According to r2SCAN+D4, GdCl$_{2}$ in R3m has an atomic volume of 26.5 Å³/atom. According to HSE06+D3, PbLu$_{2}$Se$_{4}$ in I4$_{1}$/amd has an atomic volume of 26.7 Å³/atom. At the r2SCAN+rVV10 level, NiTiN$_{2}$ in R$\bar{3}$m shows an atomic volume of 9.2 Å³/atom. According to r²SCAN, CsCuBr$_{2}$ in I$\bar{4}$2d has an atomic volume of 32.3 Å³/atom. According to r²SCAN, BaSrBe4P4 in Cmmm has an atomic volume of 17.5 Å³/atom. At the GGA-PBE level, Ta$_{2}$AlC MAX phase shows an atomic volume of 14.5 Å³/atom. At the r2SCAN+rVV10 level, Ba2Cu3O4Cl2 in I4/mmm shows an atomic volume of 18.9 Å³/atom. Measurements on it find a volume of 19.10 Å³/atom (diffraction). According to rVV10, CuScP$_{2}$Se$_{6}$ in R3 has an atomic volume of 25.0 Å³/atom. According to r2SCAN+rVV10, Ba$_{2}$Cd$_{3}$Al in P6$_{3}$/mmc has an atomic volume of 28.3 Å³/atom. At the r²SCAN level, HfIr$_{5}$Be$_{2}$ in P4/mmm shows an atomic volume of 13.1 Å³/atom. According to r2SCAN+U, dolomite-type TmCr(BO$_{3}$)$_{2}$ has an atomic volume of 9.9 Å³/atom. According to r2SCAN+rVV10, KAu$_{3}$Se$_{2}$ in P$\bar{3}$m1 has an atomic volume of 26.9 Å³/atom. At the r²SCAN level, orthorhombic CsTaTe3 in C2221, No. 20 shows an atomic volume of 37.3 Å³/atom. At the r²SCAN level, elpasolite K$_{2}$NaAlH$_{6}$ shows an atomic volume of 13.0 Å³/atom. At the r²SCAN level, K$_{2}$Li$_{3}$MnS$_{4}$ in Ibam shows an atomic volume of 21.0 Å³/atom. According to r²SCAN, monoclinic NaCo3H6 in C2/m, No. 12 has an atomic volume of 9.2 Å³/atom.